[SCAN+rVV10] FeGe2 [P42/mnm]: formation energy from the elements = 0.02 eV atom⁻¹
[RPA@r2SCAN] trigonal MgHgS₂ [No. 156] (remark: doubtful: it includes the strain energy of another functional's geometry): formation energy from the elements = -1.00 eV atom⁻¹
[DFT (r2SCAN)] triclinic Cd₂CuC₁₀N₄O₈H₁₄Cl₄ [No. 2]: formation energy from the elements = -0.66 eV atom⁻¹
[r2SCAN+rVV10] CaMgSb [I4/mmm] (remark: doubtful: it includes the strain energy of another functional's geometry): formation energy from the elements = -0.86 eV atom⁻¹
[hybrid DFT (HSE06)] rhombohedral AlGa₆As₇ [No. 160]: formation energy from the elements = -0.50 eV atom⁻¹
[AM05] trigonal AlGaN₂ [No. 156]: formation energy from the elements = -1.07 eV atom⁻¹
[hybrid DFT (HSE06)] cubic TiGa₁₂ [No. 204] (remark: doubtful: it includes the strain energy of another functional's geometry): formation energy from the elements = -0.07 eV atom⁻¹
[PBEsol+D3(BJ)] orthorhombic SnSSe [No. 57]: formation energy from the elements = -0.29 eV atom⁻¹
[DFT (r2SCAN)] orthorhombic YNbIr₂Sb₂ [No. 31]: formation energy from the elements = -0.92 eV atom⁻¹
[RPA@r2SCAN] hexagonal AgAuAl₂O₄ [No. 187]: formation energy from the elements = -2.17 eV atom⁻¹
[DFT (r2SCAN)] rhombohedral MoSbF₆ [No. 148]: formation energy from the elements = -2.47 eV atom⁻¹
[PET-MAD-S 1.6 (machine-learned potential)] Hg6S2Se3Te [Pm]: formation energy from the elements = -0.23 eV atom⁻¹
[SevenNet-0 (machine-learned potential)] Rb2MnFeC6N6 [Fm-3m]: formation energy from the elements = -0.23 eV atom⁻¹
[hybrid DFT (HSE06)] Ti2Nb4Ni9 [P-1] (remark: doubtful: it includes the strain energy of another functional's geometry): formation energy from the elements = -0.12 eV atom⁻¹
[r2SCAN+rVV10] monoclinic HfTi₂CrC₄ [No. 12] (remark: doubtful: it includes the strain energy of another functional's geometry): formation energy from the elements = -0.73 eV atom⁻¹
[DFT (PBEsol)] hexagonal Fe₂BC [No. 187]: formation energy from the elements = -0.02 eV atom⁻¹
[rSCAN] tetragonal Rb₂SI₄ [No. 139]: formation energy from the elements = -1.02 eV atom⁻¹
[DFT (LDA)] orthorhombic Cu₂ZnSnS₄ [No. 42] (remark: doubtful: it includes the strain energy of another functional's geometry): formation energy from the elements = -0.55 eV atom⁻¹; vs measured: Cu2ZnSnS4 (I-4): formation enthalpy = -467.6 kJ/mol
[r2SCAN+D3(BJ)-ATM] BaSrZrTaO6 [P4/nmm]: formation energy from the elements = -3.40 eV atom⁻¹
[PET-MAD-S 1.6 (machine-learned potential)] rhombohedral AuPd₄Sb [No. 166]: formation energy from the elements = -0.06 eV atom⁻¹
[DFT (LDA)] orthorhombic Mn₅Ir [No. 38] (remark: doubtful: it includes the strain energy of another functional's geometry): formation energy from the elements = -0.09 eV atom⁻¹
[PET-OMat-S (machine-learned potential)] Nb8CuNi3Ag12 [R-3m]: formation energy from the elements = 0.44 eV atom⁻¹
[DFT (r2SCAN)] hexagonal Y₃Au₂Mg₃ [No. 189]: formation energy from the elements = -0.55 eV atom⁻¹
[DFT (PBEsol)] hexagonal PtNi₆Ge [No. 187], FM state: formation energy from the elements = -0.16 eV atom⁻¹
[DFT (PBEsol)] tetragonal Zn₂SiO₄ [No. 122]: formation energy from the elements = -2.04 eV atom⁻¹; vs measured: Zn2SiO4 (R-3): formation enthalpy = -1644 kJ/mol
[DFT (PBEsol)] Cu4CdSn [C2/m]: formation energy from the elements = 0.05 eV atom⁻¹
[PET-OMat-S (machine-learned potential)] NiIn4 [I4/mmm]: formation energy from the elements = 0.00 eV atom⁻¹
[SCAN] trigonal Nb₃TiSi₂Sn₂ [No. 164], ordered, space group P3̄m1, 5% unlike pairs (remark: doubtful: it includes the strain energy of another functional's geometry): formation energy from the elements = -0.29 eV atom⁻¹
[DFT (r2SCAN)] tetragonal MgAg₅Al₄ [No. 123] (remark: doubtful: it relaxed to a cell whose proportions differ from the given one's by over 8%): formation energy from the elements = -0.02 eV atom⁻¹
[DFT (PBEsol)] tetragonal Nb₄Sn₃ [No. 139]: formation energy from the elements = -0.18 eV atom⁻¹
[LAK] orthorhombic HNiTe₂ [No. 31] (remark: doubtful: it includes the strain energy of another functional's geometry): formation energy from the elements = 0.02 eV atom⁻¹
[PET-MAD-S 1.6 (machine-learned potential)] MgPbSeTe [Pmm2]: formation energy from the elements = -0.82 eV atom⁻¹